[r2SCAN] LuYIn2O6 (space group P3m1), at 9 GPa: m_e* = 0.33 m₀
[PBEsol] alpha-tantalum: atomic volume = 17.6 Å³/atom; vs experimental value: volume 18.01 Å³/atom (diffraction)
[LDA] NiPS4 (space group C2/m): D(E) averaged from about 0.4 eV below to about 0.4 eV above E_F = 0.501 states/eV per atom, highest spin magnetic moment among all atomic sites = 0.000 μB
[PET-OMat-S (machine-learned potential)] ScIn3O6 (space group R3, rhombohedral), -1.5% isotropic strain within the (0001) plane: strain energy E_s = 5.379 meV atom⁻¹, mean biaxial stress (tension positive) = -4.471 GPa
[PBEsol] InAl2N3 (space group I-4m2, tetragonal) (remark: without LO-TO splitting): highest phonon wavenumber at q = 0 (without LO–TO splitting) = 714 cm⁻¹
[PBEsol] TaRuRhCo (space group Pmmm), -1.5% uniaxial strain along [010]: lowest zone-center optical phonon frequency (negative if imaginary) = 140.4 cm⁻¹
[PBE] ordered Mg0.5Zn0.5O (space group Cm, monoclinic), uniaxial strain ε = +3% along [010]: atomic volume = 12.4 Å³/atom
[PBE] In2AlAs3 (space group P3m1, trigonal): atomic volume = 27.4 Å³/atom
[MACE-MPA-0 (machine-learned potential)] ordered Ge0.25Si0.75 (space group P-4m2, tetragonal), -3% isotropic strain within the (100) plane: strain energy E_s = 21.15 meV atom⁻¹, mean biaxial stress (tension positive) = -5.480 GPa
[PET-OMat-S (machine-learned potential)] V3Co4NiSi4 (space group Pm, monoclinic), -1.6% isotropic strain within the (001) plane: atomic volume = 11.7 Å³/atom
[PBE+D3(BJ)] ordered AlSe0.5S0.5 (space group P-6m2, hexagonal), -1.6% isotropic strain within the (0001) plane: atomic volume = 22.3 Å³/atom
[PET-OMat-S (machine-learned potential)] AgCo2Ni (space group Pmm2, orthorhombic) (remark: without LO-TO splitting): highest phonon wavenumber at q = 0 (without LO–TO splitting) = 257 cm⁻¹
[GFN1-xTB (tight binding)] β-tin (space group I41/amd, tetragonal): atomic volume = 22.2 Å³/atom; vs experimental value: volume 27.05 Å³/atom (diffraction)
[PET-MAD-S 1.6 (machine-learned potential)] ordered Ba0.5Sr0.5Au5 (space group P6/mmm, hexagonal): atomic volume = 21.9 Å³/atom
[PET-MAD-S 1.6 (machine-learned potential)] B5N3Sb2 (space group R3m, rhombohedral): lowest zone-center optical phonon frequency (negative if imaginary) = -33.88 cm⁻¹
[PET-OMat-S (machine-learned potential)] ordered Mg0.5Zn0.5S0.25Te0.75 (space group Pmm2, orthorhombic): formation energy = -0.74 eV/atom